Simulation summary

Calculations on SrGeN2 (P4/nmm) with PET-MAD-S 1.6 (machine-learned potential) yield a cell volume per atom of 13.9 Å^3/atom.
With DFT-PBE, we obtain for orthorhombic Zr-Ta-Pb compound Zr3Ta3Pb4 (Amm2) a cell volume per atom of 22.4 Å^3/atom.
Calculations on tetragonal AlTaO4 (aluminum tantalum oxide) (I4_1/amd) with MACE-MPA-0 (machine-learned potential) yield a cell volume per atom of 11.0 Å^3/atom. Measurements on AlTaO4 (C2/m) find a volume of 11.73 Å³/atom (diffraction).
With PBE+D3(BJ), we obtain for rhombohedral TlGaSeTe (R3m) a cell volume per atom of 29.5 Å^3/atom.
With PET-MAD-S 1.6 (machine-learned potential), we obtain for cubic Ti-Pd-Zn compound TiPdZn2 (Fm-3m) a cell volume per atom of 14.3 Å^3/atom.
With DFT-r2SCAN, we obtain for tetragonal RuPdGe (ruthenium palladium germanide) (P4/nmm) (remark: doubtful) a cell volume per atom of 15.4 Å^3/atom.
Calculations on Sb2STe2 (Cm) with SevenNet-0+D3(BJ) (machine-learned potential) yield a cell volume per atom of 28.7 Å^3/atom.
Calculations on tetragonal Zr2CS2 (I4/mmm) with DFT (LDA) yield a cell volume per atom of 19.6 Å^3/atom.
Calculations on cubic Cu2Se (copper selenide) (Pn-3m) (under 3 GPa pressure) with PBEsol+D3 yield a cell volume per atom of 21.6 Å^3/atom. When Cu2Se (F-43m) at ambient pressure is measured, the volume is 16.60 Å³/atom (diffraction).
Calculations on Mg5ZnO6 (Cmmm) (-1% biaxial strain in the (001) plane) with PET-OMat-S (machine-learned potential) yield a cell volume per atom of 9.6 Å^3/atom.
Calculations on AgTaO3 (R-3c) (-0.75% uniaxial strain along [0001]) with DFT (LDA) yield a cell volume per atom of 11.6 Å^3/atom. When unstrained AgTaO3 (R3c) is measured, the volume is 12.10 Å³/atom (diffraction).
With MACE-MPA-0 (machine-learned potential), we obtain for orthorhombic SnPtS2Se2 (Imm2) a cell volume per atom of 24.1 Å^3/atom.
With DFT-PBE, we obtain for rhombohedral AgCrSe2 (silver chromium selenide) (R3m) (-1.5% isotropic strain within the (11-20) plane) a cell volume per atom of 21.1 Å^3/atom. In the lab, unstrained AgCrSe2 (R3m) shows a volume of 20.66 Å³/atom (4 K, diffraction).
With PET-OMat-S (machine-learned potential), we obtain for MgZnO2 (P4/mmm) (-1.5% biaxial strain in the (100) plane) a cell volume per atom of 9.7 Å^3/atom.
Calculations on rhombohedral TaV2MoO6 (tantalum vanadium molybdenum oxide) (R3) (+1% [0001] uniaxial strain) with CHGNet 0.3.0 (machine-learned potential) (remark: doubtful: it relaxed to a cell whose proportions differ from the given one's by over 8%) yield a cell volume per atom of 12.1 Å^3/atom.
Calculations on delta′-NbN with DFT (LDA) yield a cell volume per atom of 10.5 Å^3/atom. When NbN (P63/mmc) is measured, the volume is 10.55 Å³/atom (diffraction).
With GFN1-xTB (tight binding), we obtain for trigonal ordered Si0.0625Ge0.9375 (P3m1) a cell volume per atom of 24.2 Å^3/atom.
Calculations on hexagonal SiC (P-6m2) with r2SCAN+D3(BJ) yield a cell volume per atom of 8.9 Å^3/atom. When SiC (R3m) is measured, the volume is 10.33 Å³/atom (diffraction).
With DFT (LDA), we obtain for tetragonal La2ScYO6 (lanthanum scandium yttrium oxide) (P4/mmm) a cell volume per atom of 13.9 Å^3/atom.
With DFT-PBE, we obtain for orthorhombic CoMnNiS4 (cobalt manganese nickel sulfide) (Imma) a cell volume per atom of 15.2 Å^3/atom.
Calculations on triclinic Si2As3PO14 (P1) (+1% isotropic strain within the (001) plane) with DFT-PBEsol yield a cell volume per atom of 10.6 Å^3/atom.
With DFT-PBEsol, we obtain for orthorhombic Pb2BiTaO6 (lead bismuth tantalum oxide) (Amm2) (+0.5% isotropic strain within the (001) plane) a cell volume per atom of 16.7 Å^3/atom.
Calculations on stannite-type Cu2HgSiTe4 with DFT-r2SCAN yield a cell volume per atom of 28.0 Å^3/atom.
Calculations on tetragonal Fe-Au-Ga compound Fe2AuGa (P4/mmm) with revPBE yield a cell volume per atom of 14.4 Å^3/atom.
Calculations on monoclinic Zr4SSe4Te3 (Pm) with rVV10 yield a cell volume per atom of 27.4 Å^3/atom.
With DFT-r2SCAN, we obtain for GeSc2Se2Te2 (I-4m2) (-2% biaxial strain in the (001) plane) a cell volume per atom of 25.3 Å^3/atom.
With PET-MAD-S 1.6 (machine-learned potential), we obtain for orthorhombic Pb2SbVO6 (Amm2) (+1.5% isotropic strain within the (100) plane) a cell volume per atom of 17.7 Å^3/atom.
Calculations on rhombohedral ordered Ge0.1Si0.9 (R3m) (-1% [1-100] uniaxial strain) with SevenNet-0 (machine-learned potential) yield a cell volume per atom of 20.6 Å^3/atom.
With SevenNet-0 (machine-learned potential), we obtain for tetragonal SrFe2As2 (strontium iron arsenide) (I4/mmm) a cell volume per atom of 18.4 Å^3/atom. When SrFe2As2 (I4/mmm) is measured, the volume is 19.04 Å³/atom (diffraction).
With DFT-r2SCAN, we obtain for trigonal ordered In0.5Sc0.5N (P3m1) a cell volume per atom of 14.9 Å^3/atom.
Calculations on TaTiO4 (P-421m) with DFT-PBEsol yield a cell volume per atom of 11.1 Å^3/atom.
With DFT (LDA), we obtain for trigonal GaB5N3P3 (P3m1) (under 3 GPa pressure) a cell volume per atom of 9.3 Å^3/atom.